trigonal CSi in No. 156, +1.5% uniaxial strain along [11-20] | non-SCC DFTB (tight binding) (remark: without LO-TO splitting) | highest zone-center phonon 795 cm-1 [measured: unstrained CSi (3-layer polytype, F-43m): highest zone-centre phonon 795 cm⁻¹ (Raman)]
TiRh4Zn2Ga in P4/mmm | PBEsol | lowest optical phonon at the zone centre (negative if imaginary) 116.0 cm⁻¹ | resistivity from phonons at 300 K (in the basal plane) 8.424 μΩ cm | resistivity from phonons at 300 K (along c) 6.992 μΩ cm | electron-phonon coupling constant λ 0.093 | electrons' mean free path at 300 K 30.38 nm
cubic CoGaRuTi in No. 216 | HSEsol (remark: doubtful) | theoretical band gap 0.41 eV
trigonal AsSbSr in No. 156, on the lattice of BaSbAs | HSE06 (remark: doubtful) | mean Fermi velocity 5.039 10⁵ m/s